Relaxed structures from a DFT study of Ru on Ti's site in BaTiO3 (P4mm)

They can include metastable forms and reference structures, such as a clean host or a free molecule. Learned potentials proposed many of the starting structures, and made any amorphous part.

A periodic cell (Ba12O36RuTi11, charge +3, net moment 1 μB), relaxed in DD-RSH-CAM:
60
Lattice="-3.972 -7.944 -4.1134 3.972 -7.944 4.1134 -7.944 3.972 4.1134" pbc="T T T"
Ti -6.142 -5.992 -2.207
O -1.967 -11.886 -2.034
O -3.935 -9.899 -2.003
O -5.87 -7.823 -1.996
Ru -2 -5.958 -2.008
O -7.946 -5.947 -2.042
O -1.973 -4.011 -1.96
O -1.971 -7.812 -1.949
O -3.914 -5.922 -1.949
Ba -7.968 -3.994 -0.062
Ba -4.011 -7.981 0.031
Ba -0.005 -8.013 0.006
Ba -3.986 -3.943 0.032
O -1.989 -13.886 0.116
O -1.98 -9.952 0.13
O -5.961 -9.918 0.074
O -1.986 -5.945 0.066
O -1.951 -1.955 0.144
O -9.923 -5.934 0.176
O -5.978 -5.925 0.155
O -6.028 -1.985 0.234
Ti -6.034 -9.962 1.841
Ti -2.054 -10.032 1.914
Ti -6.033 -5.959 1.93
Ti -1.9 -2.051 1.937
Ti -9.945 -6.085 1.95
Ti -2.058 -6.049 1.968
Ti -5.768 -1.997 2.01
O -5.944 -11.895 2.074
O -1.935 -11.908 2.117
O -7.886 -9.926 2.079
O -3.921 -9.937 2.101
O 0.049 -9.93 2.121
O -5.937 -7.936 2.094
O -1.962 -7.889 2.081
O 2.004 -7.94 2.079
O 0.066 -5.953 2.067
O -7.929 -5.938 2.118
O -3.901 -5.949 2.079
O -5.934 -3.951 2.145
O -1.952 -3.892 2.079
O -3.952 -1.951 2.086
O -5.952 0.026 2.115
O -8.015 -1.969 2.162
Ba -7.951 -7.953 4.029
Ba -0.018 -7.967 4.046
Ba -3.992 -7.941 4.037
Ba -0.035 -4.003 4.05
Ba -3.983 -4.007 4.069
Ba -7.936 0.034 4.098
Ba -3.976 0.012 4.072
O -1.995 -5.97 4.179
O -5.974 -1.983 4.205
O -5.959 -5.983 4.279
O -5.983 -9.922 4.408
Ti -2.078 -5.998 5.999
Ti -6.035 -2.047 6.023
Ti -6.025 -5.943 6.057
O -3.929 -5.962 6.199
Ba -3.983 -3.993 8.139

A periodic cell (Ba12O36RuTi11, charge +2, net moment 2 μB), relaxed in DD-RSH-CAM with forces of up to 0.11 eV/Å left:
60
Lattice="-3.972 -7.944 -4.1134 3.972 -7.944 4.1134 -7.944 3.972 4.1134" pbc="T T T"
Ti -6.052 -5.975 -2.19
O -1.975 -11.928 -2.006
O -3.932 -9.893 -2.004
O -5.94 -7.944 -2.002
O -1.982 -7.891 -1.974
O -7.897 -5.959 -2.023
O -3.891 -5.959 -1.972
Ru -1.983 -5.875 -2.041
O -1.973 -4.01 -1.978
Ba -7.942 -3.966 -0.077
Ba -4.023 -7.948 0.016
Ba -3.996 -3.956 -0.029
O -1.972 -13.908 0.141
O -5.965 -9.932 0.123
O -1.987 -9.938 0.135
O -1.983 -5.949 0.084
O -5.969 -1.983 0.148
O -1.959 -1.976 0.132
O -9.919 -5.982 0.165
O -5.972 -5.95 0.158
Ti -2.038 -9.957 1.916
Ti -6.006 -9.944 1.887
Ti -9.919 -6.133 1.943
Ti -2.017 -5.973 1.927
Ti -5.983 -5.945 1.935
Ti -5.89 -1.988 1.927
Ti -1.944 -1.984 1.909
O -5.948 -11.907 2.112
O -1.972 -11.908 2.108
O -7.923 -9.936 2.111
O -3.957 -9.921 2.095
O 0.047 -9.924 2.105
O 2 -7.956 2.104
O -5.966 -7.934 2.104
O -1.977 -7.915 2.083
O -3.946 -5.951 2.082
O 0.029 -5.964 2.09
O -7.985 -5.915 2.123
O -5.965 -3.969 2.112
O -1.96 -3.956 2.086
O -7.997 -1.992 2.14
O -3.995 -1.986 2.079
O -5.961 0.001 2.104
Ba -3.97 -3.978 4.036
Ba -3.963 -0.011 4.034
Ba -7.937 -7.961 4.095
Ba -3.98 -7.948 4.056
Ba -0.028 -7.938 4.066
Ba -7.931 -3.977 4.113
Ba -0.033 -3.995 4.076
Ba -7.937 -0.008 4.067
O -1.997 -5.956 4.241
O -5.953 -5.956 4.272
O -5.949 -1.994 4.272
O -5.947 -9.924 4.363
Ti -2.068 -5.969 6.035
Ti -5.981 -2.019 6.045
Ti -6.004 -5.875 6.051
O -3.944 -5.959 6.221
Ba -3.966 -3.962 8.174
